First-principles data

With r2SCAN meta-GGA, we obtain for K2H7P3O9 (P-1, no. 2) a mean atomic volume of 12.5 Å³/atom. Experimentally, it has a volume of 12.63 Å³/atom (diffraction).

With r²SCAN+rVV10, we obtain for Fr2LiAmI6 (Fm-3m) a ΔE_hull of 0.0 meV atom⁻¹, a density ρ of 5.61 g cm⁻³ and a heat of formation with spin-orbit effects included of -1.537 eV atom⁻¹.

With r2SCAN meta-GGA, we obtain for La2Cu2O5 (P4_2/m, no. 84) an average electron effective mass of 8.00 m_0.

Calculations on Y7MnBr12 (R-3) with r²SCAN+rVV10 yield an Y 4d orbital occupancy per atom of 1.8, an occupied Y 4d band centre relative to the VBM of -2.82 eV, a Mn 3d orbital occupancy per atom of 5.6, an occupied Mn 3d band centre relative to the VBM of -2.44 eV, a Br 4p orbital occupancy per atom of 5.4 and an occupied Br 4p band centre relative to the VBM of -5.22 eV.

Calculations on LaPt2B2C (I4/mmm) with r2SCAN meta-GGA yield a compression modulus of 201 GPa.

Calculations on K2PaMoO6 (I4/mmm, no. 139) with HSE06 hybrid DFT yield a magnitude of the largest Mo magnetic moment within atomic spheres of 0.48 μ_B.

With r2SCAN meta-GGA, we obtain for Rb2Pb3O6 (C2/m, no. 12) an energy separation between the two highest valence bands of 1.25 eV.

With r2SCAN meta-GGA, we obtain for CaSc2Rh3 (P4/mmm, no. 123) a Sc 3d orbital occupancy per atom of 1.8, a scandium 3d band centre (filled states only, Fermi level at zero) of -2.42 eV, a Rh 4d orbital occupancy per atom of 8.6 and a rhodium 4d band centre (filled states only, Fermi level at zero) of -2.33 eV.

Calculations on C16H24AgKN4O12 (I4/m, no. 87) with r²SCAN+rVV10 yield a ∂E_g/∂p of 97.5 meV/GPa, a computed band-gap deformation potential dE_g/d ln V of -1.96 eV, a computed volume deformation potential of the minimum direct band gap of -1.96 eV and an inverse volume compressibility of 20.1 GPa.

With r²SCAN+U shifted to the HSE06 gap, we obtain for ZnFe2O4 (R3m, no. 160) a lowest photon energy with direct absorption coefficient α_dir ≥ 1 μm⁻¹ of 3.34 eV, a computed absorption onset relative to the band gap of 0.62 eV, a lowest photon energy with direct absorption coefficient α_dir ≥ 10 μm⁻¹ of 3.60 eV, an α at 589 nm (direct transitions only) of 0.00 per μm and an ideal solar cell efficiency η (thickness L = 0.5 μm, direct absorption) of 1.7 %.

Calculations on CsPO2S (P-1, no. 2) with r²SCAN+rVV10 yield a Pugh ratio (K/G) of 2.45, a v_l of 2.96 km s⁻¹, a transverse sound velocity of 1.52 km s⁻¹, a Debye-averaged speed of sound of 1.70 km s⁻¹, a θ_Debye of 179 K and a minimum lattice thermal conductivity of 0.42 W m⁻¹ K⁻¹.

With r²SCAN shifted to the HSE06 gap, we obtain for Na2SrCeS4 (P2/m, no. 10) a computed absorption onset relative to the band gap of 0.33 eV, a lowest photon energy with direct absorption coefficient α_dir ≥ 10 μm⁻¹ of 2.83 eV, an α at 589 nm (direct transitions only) of 0.00 per μm and an ideal solar cell efficiency η (thickness L = 0.5 μm, direct absorption) of 12.5 %.

Calculations on V3SIBr6 (Cm, no. 8) with r²SCAN+U+rVV10 yield a ΔE_hull of 42 meV atom⁻¹, a density ρ of 4.47 g cm⁻³ and a heat of formation with spin-orbit effects included of -0.942 eV atom⁻¹.

Calculations on Sc3ZnAl3 (Imm2, no. 44) with r2SCAN meta-GGA yield a d ln M/d ln V of 0.09 and an inverse volume compressibility of 80.6 GPa.

With r2SCAN meta-GGA, we obtain for Cu2HfGa (P63/mmc) a reflectance dip wavelength of 700 nm and a reflectance at the dip of 43 %.

Calculations on SrCaCuGe2Si (Fmmm, no. 69) with r2SCAN meta-GGA yield a small-sphere absorption in water over the 400–700 nm range of 10 μm²/μm³ and a small-sphere absorption in water over the 700–1350 nm range of 6.0 μm²/μm³.